DFT results

Al2Nb3C [P4_132], arsenic-for-aluminum substitution, substituted fraction x = 1/8 / MACE-MPA-0+D3(BJ) (machine-learned potential) / substitution energy E_sub: 0.47 eV
(110) Au3Ni surface [P4/mmm], 10.2 Å thick film / DFT (PBEsol) / calculated VBM–CBM gap: 0.00 eV
Ga2Al2BAs5 [R3m], neutral As interstitial, 40-atom cell, from the pure elements / r2SCAN meta-GGA (remark: doubtful) / ΔEf: 1.32 eV
(010) MoSc5N6 surface [C2/m], 4.7 Å thick film / DFT (PBEsol) / γ_surf: 2.88 J/m²
LaPS [Pnma], antimony-for-phosphorus substitution, substituted fraction x = 1/8 / HSE06 hybrid DFT / calculated width of the largest electronic gap close to EF: 0.670 eV / calculated energy gap between occupied and unoccupied states: 0.670 eV
VTi2WC4 [P-1] / DFT (PBEsol) / electronic density of states near the Fermi level (within about 0.4 eV): 0.374 states/eV per atom
LaIrPd [Imma] / vdW-DF / volume per atom: 20.5 Å³/atom
Ba4SSe3 [Pmmm], Cl substituting for S, 1 in 4 / DFT (PBEsol) / calculated width of the largest electronic gap close to EF: 1.842 eV / calculated energy gap between occupied and unoccupied states: 0.000 eV
AlZn8Mg3 [R3m], germanium-for-aluminum substitution, substituted fraction x = 1/4 / HSE06 hybrid DFT (remark: doubtful) / electronic density of states near the Fermi level (within about 0.4 eV): 0.219 states/eV per atom
Y5SiSe5 [P-1], neutral Se interstitial, 33-atom cell, from the pure elements / r2SCAN meta-GGA / ΔEf: 0.66 eV
ordered BaAu3Si0.5Ge0.5 [P4mm] / AM05 (remark: doubtful: it includes the strain energy of another functional's geometry) / ΔH_mix relative to BaAu3Ge (P4/nmm) and BaAu3Si (P4/nmm): -1.756 meV atom⁻¹
La4B2O3N2 [Cm] / PBEsol+D3(BJ) / electronic density of states near the Fermi level (within about 0.4 eV): 0.320 states/eV per atom
NaGa5S9 [P1], middle pair / r2SCAN meta-GGA / unit cell dimension a: 6.511 Å / b-axis length: 6.586 Å / lattice constant c: 18.14 Å / d_min(Na–Na): 3.826 Å
(100) ordered Zr0.5Ti0.5O2 surface [P-42_1m], 11.8 Å thick film / OFR2 (remark: doubtful: it includes the strain energy of another functional's geometry) / γ_surf: 1.06 J/m²
AlCrF6 [R-3] / DFT (PBEsol) / lowest optical phonon frequency at Γ (imaginary shown as negative): 122.3 cm-1
InMg2N [R-3m], neutral magnesium-site vacancy, 28-atom supercell, elemental reference states / SCAN (remark: doubtful: it includes the strain energy of another functional's geometry) / ΔEf: 3.13 eV
Nb2Sn2PtS10 [Cm], nanosheet, 2-layer stack / DFT-LDA (remark: doubtful: the gap is so narrow that the bands may be crossed or inverted) / calculated VBM–CBM gap: 0.06 eV
BiSrSe2F [P4/nmm], nanosheet, 2-layer stack / r2SCAN+D4 / conduction band minimum below the vacuum level: 4.70 eV
ordered Ta0.5Nb0.5C [I4_1/amd] / DFT (PBEsol) / formation energy: -0.66 eV per atom
MoV2Te6 [C2/m], nanosheet, 2-layer stack / HSEsol / E_vac − EF: 4.78 eV
InRhZrMg [F-43m], neutral magnesium on the rhodium site, 32-atom supercell, elemental reference states / DFT (PBEsol) / ΔEf: 3.40 eV
Ir7Fe [I4/mmm], platinum-for-iron substitution, substituted fraction x = 1/4 / HSEsol (remark: doubtful) / total magnetic moment per cell: 5.168 Bohr magnetons
hexagonal dilithium peroxide, sodium-for-lithium substitution (site 1 of 2), substituted fraction x = 1/36 / B3PW91 / calculated width of the largest electronic gap close to EF: 4.607 eV / calculated energy gap between occupied and unoccupied states: 4.607 eV; vs lab value: undoped LiO (P63/mmc): optical gap 3.0 eV (powder, 295 K, UV/Vis diffuse reflectance)
Heusler InPd2Mn, magnesium-for-manganese substitution, substituted fraction x = 1/8 / r2SCAN meta-GGA / unit cell dimension a: 6.383 Å / average bond length at the dopant site (8 nearest neighbors): 2.779 Å / atomic volume change ΔΩ/Ω0: 0.342 %